{"formula": "ordered InAl0.5Ga0.5O3", "sg": "Cm", "xc": "PBEsol", "lowest q = 0 optical phonon frequency ν_opt (minus sign if imaginary) [cm⁻¹]": 71.15}
{"formula": "orthorhombic GeS", "sg": "Pnma", "case": "+2% [001] uniaxial strain, lateral dimensions fixed", "xc": "rev-vdW-DF2", "total energy per atom referenced to zero strain [meV/atom]": 0.729, "stress along the uniaxial loading direction (positive for tension) [GPa]": 0.717}
{"formula": "AlGaO3", "sg": "R32", "case": "biaxially strained by +2% in the (0001) plane, cell otherwise fixed", "xc": "PBE", "calculated bandgap energy [eV]": 3.58, "expt.": "AlGaO3 (alloy, R-3c): band gap 6.45 eV (film, XPS energy-loss onset)"}
{"formula": "ordered BaZr0.5Ti0.5O3", "sg": "Fm-3m", "case": "Fm-3m starting geometry", "xc": "PBEsol", "E_f [eV/atom]": -3.29}